DFT results

Hf1 O4 V1 (Cmmm), -0.8% [100] uniaxial strain by SevenNet-0 (machine-learned potential) -> ΔE vs. the undeformed cell 0.772 meV/atom, σ (uniaxial, tension positive) -2.676 GPa
Al5 Bi1 Sb4 (R3m) by PET-OMat-S (machine-learned potential) -> volume per atom 30.8 Å³/atom
S2 Se2 Ti1 V1 (P3m1) by GGA-PBE (remark: doubtful: it includes the strain energy of another functional's geometry) -> formation energy per atom -0.96 eV atom⁻¹
magnesium phosphide (Mg₃P₂) (P3̄m1) by GGA-PBE -> conduction-band effective mass 0.34 m_0
Au4 Ge1 Sb4 Si1 (Amm2), at the lattice parameters of Au₄PbSiSb₄ by GGA-PBEsol -> average nearest-neighbor distance 2.661 Å, ⟨d⟩ from the Ge site to its 9 NNs 2.933 Å
Mg3 S7 Se1 Zn5 (P3m1), under biaxial strain of +2% in the (112̄0) plane by GGA-PBEsol -> ΔE vs. the undeformed cell 5.645 meV/atom, average in-plane stress (tensile positive) 2.282 GPa
Cs1 Mn2 P2 (I4/mmm), under biaxial strain of -2.25% in the (110) plane by GGA-PBEsol -> electronic density of states near the Fermi level (within about 0.2 eV) 0.664 states/eV per atom, degree of spin polarisation around E_F -67.48 %, maximum site-projected spin moment 1.797 Bohr magnetons [lab value: Cs1 Mn2 P2 (I4/mmm): ordered moment = 2.94 μB (for Mn, at 3.5 K, by neutron diffraction, on a powder)]
Ge1 O4 Si1 (I4₁md), +1% [001] uniaxial strain by GGA-PBEsol (remark: without LO-TO splitting) -> highest-frequency Γ mode without LO–TO splitting 876 cm-1